First-principles data

Al1 As1 B1 N1 [Pmm2]; HISS+SOC; computed band gap: 0.00 eV
Al1 B4 N5 [I-4m2], at 2.5 GPa; r2SCAN; computed band gap: 3.89 eV
cubic CeO2, -1% biaxial strain in the (001) plane; PBEsol; computed band gap: 1.99 eV; vs lab value: unstrained CeO2 (Fm-3m): band gap 3.2 eV (approximate value)
In1 S1 [F-43m]; LDA; computed band gap: 0.00 eV; vs lab value: In1 S1 (Pnnm): band gap 1.9 eV (single crystal, 300 K, optical measurements)
Cd1 S6 Sn5 [C2/m], on the lattice of Pb5CdS6; WC; computed band gap: 0.37 eV
Ge4 Pb1 S2 Se3 [R3m]; HSE06; computed band gap: 0.82 eV
Ga1 O4 Sr2 [I4/mmm]; LAK; computed band gap: 0.00 eV
B3 MgSe, -0.75% biaxial strain in the (110) plane; HSE06; computed band gap: 3.65 eV; vs lab value: unstrained MgSe (zincblende, F-43m): band gap 4.0 eV
Mg3Sc3Rh2 [P-62m]; MS-PBEl; computed band gap: 0.00 eV
Au2 Hf1 Sc2 [P-3m1]; HSE06; computed band gap: 0.00 eV
Cd3 La2 Zn1 [P-6m2]; LDA+SOC; computed band gap: 0.00 eV
Cd2 S1 Se1 [I41/amd], at 2 GPa; HSE06; computed band gap: 0.65 eV
Cs2 Se3 Ti1 [Cmcm]; HSE06; computed band gap: 1.86 eV
N2 Si1 Zn1 [R3m], +2.25% shear strain between [1-100] and [0001]; HSE06; computed band gap: 2.02 eV
Mg2 S1 Se1 [I-42d], -2% biaxial strain in the (001) plane; PBE0; computed band gap: 4.72 eV
Ba2 O6 Sr1 W1 [Fm-3m], on the lattice of Ba2SrSeO6; HSE06; computed band gap: 4.45 eV